{"formula": "PbCsBr₂I", "sg": "P4/mmm, #123", "case": "under biaxial strain of -0.8% in the (100) plane", "xc": "PET-OMat-S (machine-learned potential)", "strain energy [meV atom⁻¹]": 0.826, "mean in-plane stress σ∥ (positive = tensile) [GPa]": -0.363}
{"formula": "NiPtGeSi", "sg": "Pmc2₁, #26", "case": "+2% [001] uniaxial strain", "xc": "DFT-PBEsol", "electronic density of states near the Fermi level (within about 0.2 eV) [states/eV per atom]": 0.242, "strain energy [meV atom⁻¹]": 2.856, "uniaxial stress (+ tensile, − compressive) [GPa]": 3.265}
{"formula": "titanium molybdenum sulfide TiMoS₄", "sg": "P6̄m2, #187", "case": "+1.5% [11̄00] uniaxial strain", "xc": "rev-vdW-DF2", "remark": "doubtful: the average over energy may be far from the value at the Fermi level itself, and can even change the other way", "electronic density of states near the Fermi level (within about 0.2 eV) [states/eV per atom]": 0.212}
{"formula": "lithium thallium chloride LiTlCl₃", "sg": "Fm3̄m, #225", "xc": "rSCAN", "volume [Å³/atom]": 34}
{"formula": "PbPS₃", "case": "ultrathin sheet, strained +2% along both in-plane axes", "xc": "DFT-PBE", "⟨dNN⟩ [angstrom]": 2.253, "distance between the outermost atomic planes [angstrom]": 3.416, "minimum first-shell coordination distance d_min of S [angstrom]": 2.055, "first-shell S bond distance (max.) [angstrom]": 2.055}
{"formula": "sodium lanthanum titanium sulfide NaLaTi₂S₆", "sg": "Amm2, #38", "xc": "rSCAN", "conduction-band effective mass [m_e]": 0.74}
{"formula": "cubic SrTiO3", "sg": "Pm-3m", "case": "-2% biaxial strain in the (111) plane", "xc": "PET-OMAD-S (machine-learned potential)", "volume [Å³/atom]": 11, "measured": "unstrained SrTiO3 (Pm-3m): volume 11.91 Å³/atom (diffraction)"}
{"formula": "HfSi₂GeO₈", "sg": "Pm, #6", "xc": "r2SCAN+rVV10", "GH [GPa]": 30.56, "aggregate Young's modulus Y (VRH) [GPa]": 69.53, "Hill-averaged Poisson ratio": 0.138, "vL (polycrystal) [km s⁻¹]": 3.916, "S-wave velocity of the polycrystalline material [km s⁻¹]": 2.538}
{"formula": "B2 AuTi", "xc": "DFT (LDA)", "remark": "doubtful", "elastic constant C11 [GPa]": 160.1, "elastic constant C12 [GPa]": 181.5, "elastic constant C44 [GPa]": 57.71}
{"formula": "Ti-Ta-Co compound TiTaCo₆", "sg": "P4/mmm, #123", "xc": "DFT (LDA)", "lattice constant a [angstrom]": 3.531, "c-axis length [angstrom]": 7.031, "density ρ [g/cc]": 11.04, "⟨dNN⟩ [angstrom]": 2.474, "minimum first-shell coordination distance d_min of Ti [angstrom]": 2.467, "first-shell Ti bond distance (max.) [angstrom]": 2.496}
{"formula": "GeSi₅N₈", "sg": "R3̄m, #166", "case": "under biaxial strain of -1.5% in the (0001) plane", "xc": "PET-OMat-S+D3(BJ) (machine-learned potential)", "volume [Å³/atom]": 8}
{"formula": "GeSiO₄", "sg": "Fmmm, #69", "case": "pressure: 16 GPa", "xc": "PET-OMat-S+D3(BJ) (machine-learned potential)", "volume [Å³/atom]": 17}